Calculated properties

Ti<sub>2</sub>NbPt<sub>3</sub> (Imma), (0 0 1) facet, 17.7 Å film
functional: GAM
work function: 4.1 eV

Ru<sub>5</sub>RhPt<sub>2</sub> (P3m1), (11-20) facet, 5.4 Å film
functional: LDA
work function: 5.1 eV

ZrAuGa (P-6m2), (11-20) facet, 6.5 Å film
functional: r2SCAN+SOC
work function: 4.5 eV

BaCu (R-3m), (11-20) surface, 8.7 Å film
functional: rev-vdW-DF2
work function: 2.7 eV
experiment: BaCu (P63/mmc): work function = 2.5 eV